First-principles data

monoclinic gallium(III) sulfide / HSE06@PBE / theoretical bandgap 2.94 eV; vs expt.: band gap = 3.05 eV (monoclinic, single crystal, 300 K, thermoreflectance)
KO<sub>3</sub>Br in No. 160 / HSE06@PBE / theoretical bandgap 5.03 eV